DFT results

- NbSb6O12 (space group R-3): r²SCAN volume 16.0 Å³/atom
- Cu4Se5S (space group Pmmn): r²SCAN shear modulus 15 GPa, Young's modulus 42 GPa
- monoclinic ScV2O6 (space group No. 8), temperature: 300: HSE06 share of the heat-carrying phonons' scattering that is by four-phonon collisions at 300 K by the Boltzmann equation in HSE06 16.0 %, free path beyond which half of the heat is carried at 300 K by the Boltzmann equation in HSE06 5.4 nm
- orthorhombic ScInTe3 (space group No. 36): HSEsol volume 32.6 Å³/atom
- orthorhombic Li3AuS2 (space group No. 72): HSE06 volume 17.1 Å³/atom [experiment: volume = 17.04 Å³/atom (153 K, diffraction)]
- tetragonal Ag2ZnSiTe4 (space group No. 121), temperature: 300: PBEsol (remark: without scattering by electrons) lattice thermal conductivity in its best direction at 300 K by the Boltzmann equation in PBEsol 1.80 W/(m K), mean lattice thermal conductivity with one isotope of each element at 300 K by the Boltzmann equation in PBEsol 1.66 W/(m K), lattice thermal conductivity along a at 300 K by the Boltzmann equation in PBEsol 1.80 W/(m K), lattice thermal conductivity along b at 300 K by the Boltzmann equation in PBEsol 1.80 W/(m K), lattice thermal conductivity along c at 300 K by the Boltzmann equation in PBEsol 1.34 W/(m K)
- Hg3MoO6 (space group P-1), wavelength: 250, thickness: 2000, diameter: 50, bias: 3, gap: HSE06, bands: semilocal: a photodiode's simulation (drift-diffusion, with HSE06's gap and AMSET on r²SCAN's bands) photodiode bandwidth 0.64 GHz, quantum efficiency at 250 nm 100 %, bandwidth-efficiency product 0.64 GHz, saturation current density 42.4 A/cm²
- CsCl-type YbPd, (1 1 0) facet: r²SCAN surface energy 0.96 J/m2
- rhombohedral Ni3Cu5 (space group No. 166): r²SCAN ratio of the second-greatest to the greatest of the three principal plasma energies 1, share of sunlight that a flat surface absorbs 25 %, transmittance of daylight through a film 200 nm thick 0.00 %, plasmonic quality −ε1/ε2 at 555 nm 0.87, reflectance at 555 nm 68 %, contrast of the reflectance between polarisations at 555 nm 1 points
- MgZnTeSe (space group R3m): r²SCAN, quasi-harmonic to first order mean linear thermal expansion at 300 K by r2SCAN 7.3 10⁻⁶/K, mean linear thermal expansion from 300 to 1000 K by r2SCAN 7.9 10⁻⁶/K, mean Grüneisen parameter at 300 K by r2SCAN 0.75, thermal pressure coefficient at 300 K by r2SCAN 1.06 MPa/K
- tetragonal Ag2HgSiSe4 (space group No. 121): r²SCANh formation energy -0.35 eV/atom
- orthorhombic SnVO4 (space group No. 65): HSE06, on the structure from r²SCAN+U electronic permittivity in HSE06 5.30